Computed values

## Ca2BN2Cl in R-3m
HSE results
calculated smallest valence-to-conduction band separation at the same k-point: 4.55 eV
mass density: 2.41 g/cc
ΔE vs. competing phases: -47 meV per atom
measured: Ca2BN2Cl (orthorhombic): density = 2.523 g/cm³ (from X-ray cell); Ca2BN2Cl (Pnma): band gap = 3.99 eV (powder, diffuse reflectance)

## thortveitite-type Mn2P2O7 in C2/m
r2SCAN+U results
cell volume per atom: 11.5 Å^3/atom
measured: volume = 11.45 Å³/atom (diffraction)

## Eu6PbSnO2 in Fm-3m
r²SCAN results
net magnetization: 4.20 Bohr magnetons per atom

## CaMnTc2O6 in R3
HSE results
calculated smallest valence-to-conduction band separation at the same k-point: 2.72 eV
mass density: 5.66 g/cc

## Ba2Pb in Fm-3m
r2SCAN+rVV10 results
mass density: 5.36 g/cc
ΔE vs. competing phases: 75 meV per atom
crystal binding energy relative to isolated atoms: 3.19 eV atom⁻¹

## ScCoH3 in Cmcm
r²SCAN results
net magnetization: 0.00 Bohr magnetons per atom

## RbTa(BO3)2 in R-3m
r²SCAN results
ΔH_f: -2.77 eV atom⁻¹

## Ho2(BF4)3F3 in C2
HSE results
mass density: 4.01 g/cc
ΔE vs. competing phases: 48 meV per atom

## TiOsS2I2 in Imm2
r2SCAN+rVV10 results
mass density: 6.46 g/cc
ΔE vs. competing phases: 125 meV per atom
crystal binding energy relative to isolated atoms: 4.50 eV atom⁻¹

## CsFeF4 in P4/mbm
r2SCAN+U results
mass density: 4.41 g/cc
ΔE vs. competing phases: -24 meV per atom

## BCl3 in P6_3/m
HSE results
calculated band gap: 5.98 eV

## Ir2TiGa in I4/mmm
r²SCAN results
remark: the magnetic order is undecided
maximum magnetic moment on an individual atom: 0.34 μB
J_s: 0.17 T
unsigned degree of spin polarisation at E_F: 2 %
energy by which FM order is favored over the best competing order: 5 meV per magnetic atom